Calculated properties

[MACE-MPA-0 (machine-learned potential)] Y2BiO2 [I4/mmm]: formation energy = -2.77 eV per atom
[MS2] HfAlGe [Cmcm, No. 63] (remark: doubtful: it includes the strain energy of another functional's geometry): formation energy = -0.50 eV per atom
[PET-OMAD-S (machine-learned potential)] Si₃Ge₆C [R3m, No. 160]: formation energy = 0.22 eV per atom
[PET-OMat-S (machine-learned potential)] Sb₃Al₂N₃P₂ [Cm, No. 8]: formation energy = -0.09 eV per atom
[BEEF-vdW] SrAgGe₃ [I4mm, No. 107]: formation energy = -0.24 eV per atom
[TPSS] HfZrCSi [R3m, No. 160] (remark: doubtful: it includes the strain energy of another functional's geometry): formation energy = -0.82 eV per atom
[SevenNet-0 (machine-learned potential)] Mn₁₄FeAl [Amm2, No. 38]: formation energy = -0.03 eV per atom
[PBEsol] alpha-cristobalite SiO₂: formation energy = -2.77 eV per atom; vs experiment: formation enthalpy = -908.3 kJ/mol (298 K)
[PET-MAD-S 1.6 (machine-learned potential)] Si₅C₃Ge₂ [P3m1, No. 156]: formation energy = 0.25 eV per atom
[PBEsol] ScPt₂Sn [Cmcm, No. 63]: formation energy = -0.95 eV per atom
[PBEsol] Sn₃Ge₂C₇ [P3m1, No. 156]: formation energy = 0.99 eV per atom
[PBEsol] Pb2Ge3C [P3m1]: formation energy = 0.60 eV per atom